Crystal & Space group & System & Theory & V/N [Å^3/atom] & measured \\
\hline
Pd2PtNi5 & Cmmm & - & r²SCAN & 12.4 & - \\
MoNiCuAl & P4mm & -1% isotropic strain within the (100) plane & GGA-PBEsol & 12.5 & - \\
Ti6CrCo5 & Cmmm & - & r²SCAN & 13.3 & - \\
Hf6CrSn2 & P-62m & +2.4% isotropic strain within the (10-10) plane & GGA-PBEsol & 20.8 & - \\
TiNi5Cu2 & I4/mmm & -0.8% isotropic strain within the (001) plane & HSE & 11.2 & - \\
D1a WNi4 & - & - & HSE & 11.3 & volume = 11.67 Å³/atom (diffraction) \\
CuAs2O6 & P-1 & - & r2SCAN+D3(BJ) & 13.4 & - \\
GaAl2C & P63/mmc & - & rMS-RPBEl & 13.6 & - \\